First-principles data

| formula | symmetry | system | method | remark | result | observed |
|---|---|---|---|---|---|---|
| TeBr₄ | No. 141 | - | PBE0@PBE | - | calculated E_g (direct) 3.924 eV | - |
| VInCsCl₆ | No. 149 | spins up-up-down-down | r²SCAN | - | magnetic moment per atom 0.0 μB/atom | - |
| SnMn₃ | No. 223 | - | r2SCAN+rVV10 | not the ground state | magnetic moment per atom 2.8 μB/atom | - |
| Ir₂FeHf₃ | No. 123 | -2.4% biaxial strain in the (001) plane | r²SCAN | - | spin polarization around the Fermi energy 39.81 %; largest on-site spin moment 1.625 μ_B; energy relative to the unstrained structure 20.23 meV per atom; mean in-plane normal stress in the tension-positive convention -7.158 GPa | - |
| V2PdSi2 | P4/mbm | - | vdW-DF-cx | - | density of electronic states g(E) within roughly 0.2 eV on either side of the Fermi level 0.851 states/eV per atom | - |
| La2VAlO6 | P4/mmm | - | GGA-PBEsol | - | bulk modulus K 206 GPa | - |
| CuO₂ | No. 166 | - | r2SCAN+D3(BJ) | - | V/N 10 Å³/atom | CuO2 (Fmmm): volume 18.93 Å³/atom (diffraction) |
| SnBa₂Te₃ | No. 15 | +1.5% biaxial strain in the (001) plane, other dimensions held | r²SCAN | - | energy relative to the unstrained structure 3.702 meV per atom; mean in-plane normal stress in the tension-positive convention 1.006 GPa | - |
| NbCu₃S₄ | No. 215 | on the lattice of Cu3VS4 | MVS | - | m_e* 1.21 mₑ | - |
| Rh₆NdGe₄ | No. 187 | - | LDA (VWN) | - | density of electronic states g(E) within roughly 0.4 eV on either side of the Fermi level 1.970 states/eV per atom | - |
| Ni₆VTa | No. 25 | +3.6% biaxial strain in the (010) plane, other dimensions held | SOGGA | - | calculated E_gap 0.0 eV | - |
| CuSrSe₂ | No. 63 | on the lattice of SrCuS2 | vdW-DF-cx | - | density of electronic states g(E) within roughly 0.2 eV on either side of the Fermi level 0.131 states/eV per atom | - |
| hcp Ar | P63/mmc | - | SOGGA | - | m_e* 0.61 mₑ | Ar (solid, Fm-3m): electron mass 0.45 m_e (from Wannier series of CH3I impurity, impurity exciton spectra) |
| Be₄HgS₃Se₂ | No. 44 | - | r²SCAN | - | mass density 4.642 g cm⁻³; mean NN distance 2.206 Å; unit-cell parameter a 3.627 Å; b-axis lattice constant 3.627 Å; cell parameter along the c axis 26.68 Å; ⟨d_NN⟩ (Be site, 4-fold coordination) 2.189 Å | - |
| BeMnSeTe | No. 156 | - | GGA-PBEsol | - | magnetic moment per atom 1.2 μB/atom | - |
| WNbCN | No. 6 | -0.5% biaxial strain in the (001) plane | GGA-PBEsol | - | density of electronic states g(E) within roughly 0.2 eV on either side of the Fermi level 0.294 states/eV per atom | - |
| Ti₃Zr₂Ge₄ | No. 14 | - | r²SCAN | - | shortest center-to-vertex distance in the Ge coordination polyhedron 2.539 Å; maximum first-shell Ge–neighbour separation r_max 2.968 Å | - |
| B₆N₃As₂Sb | No. 8 | - | optB88-vdW | doubtful: it includes the strain energy of another functional's geometry | E_form 0.0 eV per atom | - |
| C₆H₁₂N₃OP | No. 160 | at 2 GPa | HSE06+D3 | - | V/N 7 Å³/atom | C6H12N3OP (R3m) at ambient pressure: volume 7.89 Å³/atom (diffraction) |
| Co₂MgAsP | No. 42 | Fmm2 order | r²SCAN | doubtful: the cells may be in different spin or electronic states, so their differences needn't come from the stated change | relative energy vs. I4mm ordering -27.80 meV per atom | - |
| Sn₂Ag₃Ni₃ | No. 99 | -3.6% biaxial strain in the (001) plane | PET-OMat-S (machine-learned potential) | doubtful: it relaxed to a cell whose proportions differ from the given one's by over 8% | energy relative to the unstrained structure 11.24 meV per atom; mean in-plane normal stress in the tension-positive convention -3.751 GPa | - |
| LaKSb | No. 44 | at 6 GPa | GGA-PBEsol | - | density of electronic states g(E) within roughly 0.2 eV on either side of the Fermi level 0.635 states/eV per atom | - |
| HgZn₅Se₃Te₃ | No. 156 | - | GLLB-SC | - | calculated E_gap 0.7 eV | - |
| Kr | Fm-3m | - | ωB97X | - | calculated E_gap 12.9 eV | Kr (solid, Fm-3m): band gap 11.7 eV (20 K, optical absorption) |